Q: What does r²SCAN give for monoclinic Sr8Ru4WTeO24 (P2/m)?
A: The volume per atom is 12.8 A^3/atom.

Q: What does r²SCAN+U give for CuCdO2 (P21/c)?
A: The volume per atom is 11.5 A^3/atom.

Task: estimate the r²SCAN+rVV10 result for monoclinic Pb2ZrO5 (P2_1/c).
Answer: volume per atom 14.2 A^3/atom

Task: estimate the r²SCAN result for orthorhombic LaW2N3 (Cmmm).
Answer: volume per atom 13.3 A^3/atom

Q: What does r²SCAN+rVV10 give for orthorhombic MnCoAsF (Pmmn)?
A: The volume per atom is 15.0 A^3/atom.

Measurements on Mn3Si (Fm-3m) find a volume of 11.71 Å³/atom (diffraction).
Task: estimate the r²SCAN result for hexagonal trimanganese silicide (P6_3/mmc).
Answer: volume per atom 12.6 A^3/atom

Q: What does r²SCAN give for KAl2SbO6 (I4/mmm)?
A: The volume per atom is 10.1 A^3/atom.

Task: estimate the r²SCAN result for rhombohedral Nb8Fe15Ru (R-3m).
Answer: volume per atom 13.8 A^3/atom